* InSe (indium monoselenide), freestanding sheet, +1% in-plane biaxial strain: CHGNet 0.3.0 (machine-learned potential) (remark: without LO-TO splitting) highest phonon wavenumber at q = 0 (without LO–TO splitting) 158 cm^-1
* ordered Hf<sub>0.375</sub>Ti<sub>0.625</sub>Si (Pmm2, no. 25), 10 GPa: r²SCAN+rVV10 theoretical bandgap 0.0 eV
* Ga3RuC4 (Immm): PBEsol minimum optical phonon frequency ω<sub>min</sub> at the Γ point (imaginary modes negative) 83.16 cm^-1
* spinel Lu<sub>2</sub>CdS<sub>4</sub>: HSE06 theoretical bandgap 2.2 eV; vs observed: band gap 2.5 eV (powder, 300 K, optical)
* Sn<sub>5</sub>MgO<sub>6</sub> (P4mm, no. 99): r²SCAN+D3(BJ) direction-averaged hole mass m<sub>h</sub> (harmonic mean) 1.348 m_e
* NaAuO (Cmme, no. 67): HSE06 theoretical lowest direct bandgap 3.129 eV
* PtAgCu<sub>2</sub> (R-3m, no. 166): EAM (force field) G<sub>H</sub> 42.15 GPa, E<sub>Hill</sub> 114.7 GPa, elastic stiffness coefficient c<sub>11</sub> 220.5 GPa, elastic stiffness coefficient c<sub>12</sub> 116.0 GPa, elastic stiffness coefficient c<sub>13</sub> 87.34 GPa, elastic stiffness coefficient c<sub>33</sub> 217.5 GPa
* Pb2ZrSnO6 (Fm-3m): MACE-MPA-0 (machine-learned potential) cell volume per atom 14 Å³ per atom